Simulation summary

## kesterite Ag₂ZnSiS₄, under uniaxial strain of -0.8% in the [110] direction
DFT (PBEsol) results
cell volume per atom: 20.1 A^3/atom

## FrCsTiCl6 [F-43m]
PET-MAD-S 1.6+D3(BJ) (machine-learned potential) results
cell volume per atom: 29.3 A^3/atom

## TbFCl₂ [C2/c, no. 15]
DFT (PBEsol) results
cell volume per atom: 20.4 A^3/atom

## W₂Mo₄RuCu [Pmmm, no. 47]
optPBE-vdW results
cell volume per atom: 15.4 A^3/atom

## AgTaO3 [R-3c]
DFT (r2SCAN) results
cell volume per atom: 12.1 A^3/atom
experimental value: AgTaO3 (R3c): volume 12.10 Å³/atom (diffraction)

## ordered Ba₀.₅Ca₀.₅N₂ [C2, no. 5], -3% (001) biaxial strain
DFT (r2SCAN) results
cell volume per atom: 15.0 A^3/atom

## MoPt2-type VPt₂
hybrid DFT (HSE06) results
cell volume per atom: 14.2 A^3/atom
experimental value: volume 14.39 Å³/atom (diffraction)

## Mg₂SnGeSe₆ [R3, no. 146]
hybrid DFT (HSE06) results
cell volume per atom: 23.4 A^3/atom

## MoReSi [P6̄2m, no. 189]
BEEF-vdW results
cell volume per atom: 14.3 A^3/atom

## LiAlSi [F4̄3m, no. 216]
revTPSS results
cell volume per atom: 17.2 A^3/atom
experimental value: volume 17.38 Å³/atom (diffraction)

## ordered Hg₀.₇₅Zn₀.₂₅S [I4̄2m, no. 121]
DFT (PBEsol) results
cell volume per atom: 23.6 A^3/atom

## calcium arsenide (Ca₃As₂) [P3̄m1, no. 164]
WC results
cell volume per atom: 27.6 A^3/atom